First-principles data

Crystal & Space group & Case & Functional & Remark & Result & lab value \\
\hline
cubic CaGeO3 perovskite & Pm-3m & - & AM05 & - & hole mass (harmonic mean over directions) 0.901 m_e & - \\
Ba₂Sr₂SbBiO & Cm, No. 8 & superlattice, 2/2 stacking & vdW-DF-cx & - & hole mass (harmonic mean over directions) 0.270 m_e & - \\
SiGeS4 & P-3m1 & 1 + 1 superlattice & DFT (LDA) & - & hole mass (harmonic mean over directions) 0.488 m_e; shear modulus (Hill average) 32.15 GPa; Young's modulus (Hill average) 78.48 GPa; elastic constant C11 193.1 GPa; elastic constant C12 47.10 GPa; elastic constant C13 12.65 GPa & - \\
CuAlTe2 & I-42d & - & DFT (r2SCAN) & - & hole mass (harmonic mean over directions) 0.325 m_e & - \\
Al2SbAs & Cmmm & 1 + 1 superlattice & DFT-PBEsol & - & hole mass (harmonic mean over directions) 0.348 m_e; shear modulus (Hill average) 20.54 GPa; Young's modulus (Hill average) 54.94 GPa; highest zone-centre vibration of the computed cell 360.7 cm⁻¹; median energy of the optical transitions 3.795 eV; Poisson's ratio (Hill average) 0.337 & - \\
YLuAg₂Te₄ & P-3m1, No. 164 & superlattice, 1/1 stacking & DFT-PBEsol & doubtful: the gap is so narrow that the bands may be inverted & hole mass (harmonic mean over directions) 0.179 m_e & - \\
SrLaLiSTe₂ & Cmcm, No. 63 & - & DFT (r2SCAN) & - & hole mass (harmonic mean over directions) 0.463 m_e & - \\
Pb₃SnS₂Te₂ & Cm, No. 8 & - & TM & doubtful & hole mass (harmonic mean over directions) 0.229 m_e & - \\
SnSeS & P3m1, No. 156 & superlattice, 2/2 stacking & rev-vdW-DF2 & - & hole mass (harmonic mean over directions) 1.117 m_e & - \\
Sr₃MgSe₂S₂ & P4mm, No. 99 & superlattice, 4/4 stacking & SCAN+rVV10 & - & hole mass (harmonic mean over directions) 0.592 m_e & - \\
NaAlTe₂ & P-3m1, No. 164 & - & DFT (r2SCAN) & - & hole mass (harmonic mean over directions) 0.384 m_e & - \\
B₂AsP & P-4m2, No. 115 & superlattice, 3/3 stacking & GFN1-xTB (tight binding) & - & hole mass (harmonic mean over directions) 0.217 m_e & - \\
ThPbS3 & P21/m & - & DFT (r2SCAN) & - & hole mass (harmonic mean over directions) 0.585 m_e & - \\
Si2Ge2N4SO & Cm & 1 + 1 superlattice & DFT (r2SCAN) & - & hole mass (harmonic mean over directions) 2.088 m_e & - \\
3R-CuAlO₂ & - & - & DFT (r2SCAN) & doubtful & hole mass (harmonic mean over directions) 2.464 m_e & hole mass = 0.9 m_e (delafossite 3R, single crystal, in the basal plane, 300 K, ARPES) \\
rutile SnO₂ & - & - & DFT (r2SCAN) & - & hole mass (harmonic mean over directions) 1.426 m_e & - \\
ordered Si₀.₅Ge₀.₅SeS & P1, No. 1 & superlattice, 1/1 stacking & rVV10 & - & hole mass (harmonic mean over directions) 0.516 m_e & - \\
BaLi2O2 & I41/amd & - & DFT-PBEsol & - & hole mass (harmonic mean over directions) 1.079 m_e & - \\
PtGeSe & P2₁3, No. 198 & - & TASK & - & hole mass (harmonic mean over directions) 0.276 m_e & - \\
KCuC₂ & P4₂/mmc, No. 131 & - & mBJ & doubtful & hole mass (harmonic mean over directions) 3.760 m_e & - \\
CsAg2I2Br & Cmcm & - & DFT (r2SCAN) & doubtful & hole mass (harmonic mean over directions) 1.161 m_e & - \\
Ag₂ScAlO₄ & P2/m, No. 10 & superlattice, 1/1 stacking & hybrid DFT (HSE06) & - & hole mass (harmonic mean over directions) 0.857 m_e & - \\
LaYAu₂O₄ & P-6m2, No. 187 & superlattice, 2/2 stacking & DFT-PBEsol & doubtful & hole mass (harmonic mean over directions) 1.374 m_e & - \\
CdI2-type PtO₂ & - & - & r²SCAN+rVV10 & - & hole mass (harmonic mean over directions) 2.288 m_e & - \\